## rucklidgeite (Bi2PbTe4)
Boltzmann equation in r²SCAN+rVV10 results
wave-like tunneling fraction of the lattice thermal conductivity at room temperature from the Boltzmann transport equation with r2SCAN: 11.41 %
ratio of largest to smallest principal lattice thermal conductivity at room temperature from the phonon Boltzmann equation at the r²SCAN level: 2.08
smallest principal value of the lattice thermal conductivity tensor at room temperature from the Boltzmann transport equation with r²SCAN: 0.75 W/m·K
average phonon linewidth-to-frequency ratio at room temperature from the Boltzmann transport equation with r2SCAN: 2.51 %
mean κ_lat at room temperature obtained by solving the phonon Boltzmann equation with r2SCAN force constants: 1.28 W/m·K

## trigonal BaSb2O6 (P-31m, trigonal)
Boltzmann equation in r²SCAN results
wave-like tunneling fraction of the lattice thermal conductivity at room temperature from the Boltzmann transport equation with r2SCAN: 2.26 %
ratio of largest to smallest principal lattice thermal conductivity at room temperature from the phonon Boltzmann equation at the r²SCAN level: 2.61
lattice thermal conductivity along the least conductive direction at room temperature (r2SCAN): 4.03 W/m·K
average phonon linewidth-to-frequency ratio at room temperature from the Boltzmann transport equation with r2SCAN: 0.93 %
mean κ_lat at room temperature obtained by solving the phonon Boltzmann equation with r2SCAN force constants: 8.37 W/m·K

## cubic Be3ZnSe4 (P-43m, cubic)
Boltzmann equation in r²SCAN results
wave-like tunneling fraction of the lattice thermal conductivity at room temperature from the Boltzmann transport equation with r2SCAN: 0.64 %
ratio of largest to smallest principal lattice thermal conductivity at room temperature from the phonon Boltzmann equation at the r²SCAN level: 1.00
smallest principal value of the lattice thermal conductivity tensor at room temperature from the Boltzmann transport equation with r²SCAN: 28.06 W/m·K
average phonon linewidth-to-frequency ratio at room temperature from the Boltzmann transport equation with r2SCAN: 0.51 %
mean κ_lat at room temperature obtained by solving the phonon Boltzmann equation with r2SCAN force constants: 28.06 W/m·K
mean phonon thermal conductivity κph at room temperature and 20 nm grain size calculated with the r2SCAN functional: 5.19 W/m·K

## rhombohedral NbCe6O12 (R-3, rhombohedral)
Boltzmann equation in r²SCAN results
wave-like tunneling fraction of the lattice thermal conductivity at room temperature from the Boltzmann transport equation with r2SCAN: 8.50 %
mean phonon Γ/ω (r2SCAN, 300 K): 2.3 %

## alpha-Ta2SrO6
Boltzmann equation in r²SCAN results
wave-like tunneling fraction of the lattice thermal conductivity at room temperature from the Boltzmann transport equation with r2SCAN: 10.95 %
average phonon linewidth-to-frequency ratio at room temperature from the Boltzmann transport equation with r2SCAN: 2.05 %

## chalcopyrite CdSiAs2 (I-42d)
Boltzmann equation in r²SCAN results
wave-like tunneling fraction of the lattice thermal conductivity at room temperature from the Boltzmann transport equation with r2SCAN: 1.52 %
lattice thermal conductivity anisotropy κ_max/κ_min at room temperature (r2SCAN): 1.11
lattice thermal conductivity along the least conductive direction at room temperature (r2SCAN): 7.14 W/m·K
mean phonon Γ/ω (r2SCAN, 300 K): 1.0 %
mean κ_lat at room temperature obtained by solving the phonon Boltzmann equation with r2SCAN force constants: 7.66 W/m·K

## monoclinic Ga2SrSb2 (P2/m, monoclinic)
Boltzmann equation in r²SCAN results
wave-like tunneling fraction of the lattice thermal conductivity at room temperature from the Boltzmann transport equation with r2SCAN: 6.29 %
ratio of largest to smallest principal lattice thermal conductivity at room temperature from the phonon Boltzmann equation at the r²SCAN level: 1.49
smallest principal value of the lattice thermal conductivity tensor at room temperature from the Boltzmann transport equation with r²SCAN: 3.00 W/m·K
average phonon linewidth-to-frequency ratio at room temperature from the Boltzmann transport equation with r2SCAN: 1.46 %
mean κ_lat at room temperature obtained by solving the phonon Boltzmann equation with r2SCAN force constants: 3.82 W/m·K

## monoclinic VZn2IO7 (Pc, monoclinic)
Boltzmann equation in r²SCAN results
wave-like tunneling fraction of the lattice thermal conductivity at room temperature from the Boltzmann transport equation with r2SCAN: 28.00 %
ratio of largest to smallest principal lattice thermal conductivity at room temperature from the phonon Boltzmann equation at the r²SCAN level: 1.56
smallest principal value of the lattice thermal conductivity tensor at room temperature from the Boltzmann transport equation with r²SCAN: 1.26 W/m·K
average phonon linewidth-to-frequency ratio at room temperature from the Boltzmann transport equation with r2SCAN: 4.10 %
κl,avg at room temperature (r²SCAN): 1.7 W/m·K

## BaTa8O14 (Pbam)
Boltzmann equation in r²SCAN results
wave-like tunneling fraction of the lattice thermal conductivity at room temperature from the Boltzmann transport equation with r2SCAN: 3.61 %
ratio of largest to smallest principal lattice thermal conductivity at room temperature from the phonon Boltzmann equation at the r²SCAN level: 1.62
smallest principal value of the lattice thermal conductivity tensor at room temperature from the Boltzmann transport equation with r²SCAN: 7.18 W/m·K
average phonon linewidth-to-frequency ratio at room temperature from the Boltzmann transport equation with r2SCAN: 0.96 %
mean κ_lat at room temperature obtained by solving the phonon Boltzmann equation with r2SCAN force constants: 9.53 W/m·K

## SrWN3 (P1)
Boltzmann equation in r²SCAN results
wave-like tunneling fraction of the lattice thermal conductivity at room temperature from the Boltzmann transport equation with r2SCAN: 2.17 %
ratio of largest to smallest principal lattice thermal conductivity at room temperature from the phonon Boltzmann equation at the r²SCAN level: 2.20
lattice thermal conductivity along the least conductive direction at room temperature (r2SCAN): 4.43 W/m·K
average phonon linewidth-to-frequency ratio at room temperature from the Boltzmann transport equation with r2SCAN: 1.39 %
mean κ_lat at room temperature obtained by solving the phonon Boltzmann equation with r2SCAN force constants: 6.94 W/m·K

## orthorhombic NdLaSe3 (Pnma, orthorhombic)
Boltzmann equation in r²SCAN+rVV10 results
wave-like tunneling fraction of the lattice thermal conductivity at room temperature from the Boltzmann transport equation with r2SCAN: 8.52 %
ratio of largest to smallest principal lattice thermal conductivity at room temperature from the phonon Boltzmann equation at the r²SCAN level: 2.05
smallest principal value of the lattice thermal conductivity tensor at room temperature from the Boltzmann transport equation with r²SCAN: 1.49 W/m·K
average phonon linewidth-to-frequency ratio at room temperature from the Boltzmann transport equation with r2SCAN: 1.19 %
isotropically averaged lattice contribution to the thermal conductivity at room temperature (vdW-corrected r2SCAN): 2.2 W/m·K

## rhombohedral W2Zn2SrBa3O12 (R3m, rhombohedral)
Boltzmann equation in r²SCAN results
wave-like tunneling fraction of the lattice thermal conductivity at room temperature from the Boltzmann transport equation with r2SCAN: 25.45 %
ratio of largest to smallest principal lattice thermal conductivity at room temperature from the phonon Boltzmann equation at the r²SCAN level: 1.02
lattice thermal conductivity along the least conductive direction at room temperature (r2SCAN): 2.30 W/m·K
average phonon linewidth-to-frequency ratio at room temperature from the Boltzmann transport equation with r2SCAN: 3.69 %
mean κ_lat at room temperature obtained by solving the phonon Boltzmann equation with r2SCAN force constants: 2.31 W/m·K

## orthorhombic CaTeO4 (Pbcn, orthorhombic)
Boltzmann equation in r²SCAN results
wave-like tunneling fraction of the lattice thermal conductivity at room temperature from the Boltzmann transport equation with r2SCAN: 5.24 %
ratio of largest to smallest principal lattice thermal conductivity at room temperature from the phonon Boltzmann equation at the r²SCAN level: 1.83
smallest principal value of the lattice thermal conductivity tensor at room temperature from the Boltzmann transport equation with r²SCAN: 4.23 W/m·K
average phonon linewidth-to-frequency ratio at room temperature from the Boltzmann transport equation with r2SCAN: 1.53 %
mean κ_lat at room temperature obtained by solving the phonon Boltzmann equation with r2SCAN force constants: 5.64 W/m·K
mean phonon thermal conductivity κph at room temperature and 20 nm grain size calculated with the r2SCAN functional: 2.19 W/m·K

## beta-Sr2SiO4
Boltzmann equation in r²SCAN results
wave-like tunneling fraction of the lattice thermal conductivity at room temperature from the Boltzmann transport equation with r2SCAN: 23.65 %
lattice thermal conductivity anisotropy κ_max/κ_min at room temperature (r2SCAN): 1.57
lattice thermal conductivity along the least conductive direction at room temperature (r2SCAN): 1.49 W/m·K
mean phonon Γ/ω (r2SCAN, 300 K): 3.2 %
mean κ_lat at room temperature obtained by solving the phonon Boltzmann equation with r2SCAN force constants: 1.82 W/m·K

## cubic SnRhTa (F-43m, cubic)
Boltzmann equation in r²SCAN results
wave-like tunneling fraction of the lattice thermal conductivity at room temperature from the Boltzmann transport equation with r2SCAN: 0.41 %
ratio of largest to smallest principal lattice thermal conductivity at room temperature from the phonon Boltzmann equation at the r²SCAN level: 1.00
smallest principal value of the lattice thermal conductivity tensor at room temperature from the Boltzmann transport equation with r²SCAN: 19.16 W/m·K
average phonon linewidth-to-frequency ratio at room temperature from the Boltzmann transport equation with r2SCAN: 0.56 %
mean κ_lat at room temperature obtained by solving the phonon Boltzmann equation with r2SCAN force constants: 19.16 W/m·K

## ilmenite-type ZnGeO3 (R-3, rhombohedral)
Boltzmann equation in r²SCAN results
wave-like tunneling fraction of the lattice thermal conductivity at room temperature from the Boltzmann transport equation with r2SCAN: 3.88 %
ratio of largest to smallest principal lattice thermal conductivity at room temperature from the phonon Boltzmann equation at the r²SCAN level: 1.52
smallest principal value of the lattice thermal conductivity tensor at room temperature from the Boltzmann transport equation with r²SCAN: 7.02 W/m·K
average phonon linewidth-to-frequency ratio at room temperature from the Boltzmann transport equation with r2SCAN: 1.80 %
κl,avg at room temperature (r²SCAN): 9.44 W/m·K

## orthorhombic BaGe2O5 (Cmce, orthorhombic)
Boltzmann equation in r²SCAN results
wave-like tunneling fraction of the lattice thermal conductivity at room temperature from the Boltzmann transport equation with r2SCAN: 6.81 %
ratio of largest to smallest principal lattice thermal conductivity at room temperature from the phonon Boltzmann equation at the r²SCAN level: 2.72
smallest principal value of the lattice thermal conductivity tensor at room temperature from the Boltzmann transport equation with r²SCAN: 2.40 W/m·K
average phonon linewidth-to-frequency ratio at room temperature from the Boltzmann transport equation with r2SCAN: 1.73 %
κl,avg at room temperature (r²SCAN): 4.72 W/m·K

## EuB2S4 (P21/c)
Boltzmann equation in r²SCAN results
wave-like tunneling fraction of the lattice thermal conductivity at room temperature from the Boltzmann transport equation with r2SCAN: 11.33 %
average phonon linewidth-to-frequency ratio at room temperature from the Boltzmann transport equation with r2SCAN: 1.59 %

## rhombohedral perovskite GaLaO3
Boltzmann equation in r²SCAN results
wave-like tunneling fraction of the lattice thermal conductivity at room temperature from the Boltzmann transport equation with r2SCAN: 16.00 %
ratio of largest to smallest principal lattice thermal conductivity at room temperature from the phonon Boltzmann equation at the r²SCAN level: 1.29
smallest principal value of the lattice thermal conductivity tensor at room temperature from the Boltzmann transport equation with r²SCAN: 3.13 W/m·K
mean phonon Γ/ω (r2SCAN, 300 K): 3.7 %
mean κ_lat at room temperature obtained by solving the phonon Boltzmann equation with r2SCAN force constants: 3.42 W/m·K

## PbGeO3 (R-3)
Boltzmann equation in r²SCAN+rVV10 results
wave-like tunneling fraction of the lattice thermal conductivity at room temperature from the Boltzmann transport equation with r2SCAN: 2.01 %
ratio of largest to smallest principal lattice thermal conductivity at room temperature from the phonon Boltzmann equation at the r²SCAN level: 8.05
smallest principal value of the lattice thermal conductivity tensor at room temperature from the Boltzmann transport equation with r²SCAN: 1.98 W/m·K
average phonon linewidth-to-frequency ratio at room temperature from the Boltzmann transport equation with r2SCAN: 1.14 %
mean κ_lat at room temperature obtained by solving the phonon Boltzmann equation with r2SCAN force constants: 11.28 W/m·K

## orthorhombic Ga2Sr2O5 (Pbca, orthorhombic)
Boltzmann equation in r²SCAN results
wave-like tunneling fraction of the lattice thermal conductivity at room temperature from the Boltzmann transport equation with r2SCAN: 24.66 %
average phonon linewidth-to-frequency ratio at room temperature from the Boltzmann transport equation with r2SCAN: 3.20 %

## Gd3AlO6 (Cmc21)
Boltzmann equation in r²SCAN results
wave-like tunneling fraction of the lattice thermal conductivity at room temperature from the Boltzmann transport equation with r2SCAN: 7.61 %
average phonon linewidth-to-frequency ratio at room temperature from the Boltzmann transport equation with r2SCAN: 1.98 %

## hexagonal Bi2Ge3O9 (P63/m, hexagonal)
Boltzmann equation in r²SCAN results
wave-like tunneling fraction of the lattice thermal conductivity at room temperature from the Boltzmann transport equation with r2SCAN: 34.98 %
lattice thermal conductivity anisotropy κ_max/κ_min at room temperature (r2SCAN): 1.06
lattice thermal conductivity along the least conductive direction at room temperature (r2SCAN): 0.94 W/m·K
mean phonon Γ/ω (r2SCAN, 300 K): 6.6 %
mean κ_lat at room temperature obtained by solving the phonon Boltzmann equation with r2SCAN force constants: 0.97 W/m·K

## tetragonal BeCa2Si2O7 (P-421m, tetragonal)
Boltzmann equation in r²SCAN results
wave-like tunneling fraction of the lattice thermal conductivity at room temperature from the Boltzmann transport equation with r2SCAN: 18.83 %
ratio of largest to smallest principal lattice thermal conductivity at room temperature from the phonon Boltzmann equation at the r²SCAN level: 1.42
smallest principal value of the lattice thermal conductivity tensor at room temperature from the Boltzmann transport equation with r²SCAN: 2.74 W/m·K
mean phonon Γ/ω (r2SCAN, 300 K): 2.5 %
mean κ_lat at room temperature obtained by solving the phonon Boltzmann equation with r2SCAN force constants: 3.51 W/m·K

## cubic Mg6SiO8 (Fm-3m, cubic)
Boltzmann equation in r²SCAN results
wave-like tunneling fraction of the lattice thermal conductivity at room temperature from the Boltzmann transport equation with r2SCAN: 4.35 %
ratio of largest to smallest principal lattice thermal conductivity at room temperature from the phonon Boltzmann equation at the r²SCAN level: 1.00
smallest principal value of the lattice thermal conductivity tensor at room temperature from the Boltzmann transport equation with r²SCAN: 17.00 W/m·K
average phonon linewidth-to-frequency ratio at room temperature from the Boltzmann transport equation with r2SCAN: 1.04 %
κl,avg at room temperature (r²SCAN): 17.0 W/m·K

## ferroelectric NbLiO3
Boltzmann equation in r²SCAN results
wave-like tunneling fraction of the lattice thermal conductivity at room temperature from the Boltzmann transport equation with r2SCAN: 10.13 %
ratio of largest to smallest principal lattice thermal conductivity at room temperature from the phonon Boltzmann equation at the r²SCAN level: 1.34
lattice thermal conductivity along the least conductive direction at room temperature (r2SCAN): 4.12 W/m·K
average phonon linewidth-to-frequency ratio at room temperature from the Boltzmann transport equation with r2SCAN: 2.99 %
mean κ_lat at room temperature obtained by solving the phonon Boltzmann equation with r2SCAN force constants: 4.59 W/m·K
observed: thermal conductivity 4.6 W/(m K)

## triclinic Ga2BaSiS6 (P1, triclinic)
Boltzmann equation in r²SCAN results
wave-like tunneling fraction of the lattice thermal conductivity at room temperature from the Boltzmann transport equation with r2SCAN: 10.01 %
ratio of largest to smallest principal lattice thermal conductivity at room temperature from the phonon Boltzmann equation at the r²SCAN level: 1.16
smallest principal value of the lattice thermal conductivity tensor at room temperature from the Boltzmann transport equation with r²SCAN: 1.02 W/m·K
average phonon linewidth-to-frequency ratio at room temperature from the Boltzmann transport equation with r2SCAN: 2.22 %
mean κ_lat at room temperature obtained by solving the phonon Boltzmann equation with r2SCAN force constants: 1.08 W/m·K
mean phonon thermal conductivity κph at room temperature and 20 nm grain size calculated with the r2SCAN functional: 0.622 W/m·K

## orthorhombic In4Se3 (Pnnm, orthorhombic)
Boltzmann equation in r²SCAN+rVV10 results
wave-like tunneling fraction of the lattice thermal conductivity at room temperature from the Boltzmann transport equation with r2SCAN: 16.13 %
ratio of largest to smallest principal lattice thermal conductivity at room temperature from the phonon Boltzmann equation at the r²SCAN level: 2.13
smallest principal value of the lattice thermal conductivity tensor at room temperature from the Boltzmann transport equation with r²SCAN: 0.56 W/m·K
average phonon linewidth-to-frequency ratio at room temperature from the Boltzmann transport equation with r2SCAN: 3.63 %
mean κ_lat at room temperature obtained by solving the phonon Boltzmann equation with r2SCAN force constants: 0.81 W/m·K
observed: thermal conductivity 1 W/(m K) (polycrystal, 298 K, spark plasma sintered, micron-sized grains)

## rhombohedral Pt3Mg2O8 (R-3m, rhombohedral)
Boltzmann equation in r²SCAN results
wave-like tunneling fraction of the lattice thermal conductivity at room temperature from the Boltzmann transport equation with r2SCAN: 1.60 %
ratio of largest to smallest principal lattice thermal conductivity at room temperature from the phonon Boltzmann equation at the r²SCAN level: 2.22
smallest principal value of the lattice thermal conductivity tensor at room temperature from the Boltzmann transport equation with r²SCAN: 11.95 W/m·K
mean phonon Γ/ω (r2SCAN, 300 K): 1.4 %
κl,avg at room temperature (r²SCAN): 21.67 W/m·K

## Cu2GaAlS4 (I-4)
Boltzmann equation in r²SCAN results
wave-like tunneling fraction of the lattice thermal conductivity at room temperature from the Boltzmann transport equation with r2SCAN: 1.43 %
lattice thermal conductivity anisotropy κ_max/κ_min at room temperature (r2SCAN): 1.05
lattice thermal conductivity along the least conductive direction at room temperature (r2SCAN): 7.93 W/m·K
mean phonon Γ/ω (r2SCAN, 300 K): 2.7 %
mean κ_lat at room temperature obtained by solving the phonon Boltzmann equation with r2SCAN force constants: 8.19 W/m·K

## LiGaO2 (Pna21)
Boltzmann equation in r²SCAN results
wave-like tunneling fraction of the lattice thermal conductivity at room temperature from the Boltzmann transport equation with r2SCAN: 0.95 %
ratio of largest to smallest principal lattice thermal conductivity at room temperature from the phonon Boltzmann equation at the r²SCAN level: 1.16
lattice thermal conductivity along the least conductive direction at room temperature (r2SCAN): 20.14 W/m·K
average phonon linewidth-to-frequency ratio at room temperature from the Boltzmann transport equation with r2SCAN: 0.90 %
mean κ_lat at room temperature obtained by solving the phonon Boltzmann equation with r2SCAN force constants: 21.79 W/m·K
observed: thermal conductivity 17 W/(m K) (single crystal, 295 K, 3-omega)

## Y3GaO6 (Cmc21)
Boltzmann equation in r²SCAN results
wave-like tunneling fraction of the lattice thermal conductivity at room temperature from the Boltzmann transport equation with r2SCAN: 7.78 %
ratio of largest to smallest principal lattice thermal conductivity at room temperature from the phonon Boltzmann equation at the r²SCAN level: 1.68
smallest principal value of the lattice thermal conductivity tensor at room temperature from the Boltzmann transport equation with r²SCAN: 4.31 W/m·K
average phonon linewidth-to-frequency ratio at room temperature from the Boltzmann transport equation with r2SCAN: 1.81 %
mean κ_lat at room temperature obtained by solving the phonon Boltzmann equation with r2SCAN force constants: 5.70 W/m·K
mean phonon thermal conductivity κph at room temperature and 20 nm grain size calculated with the r2SCAN functional: 2.39 W/m·K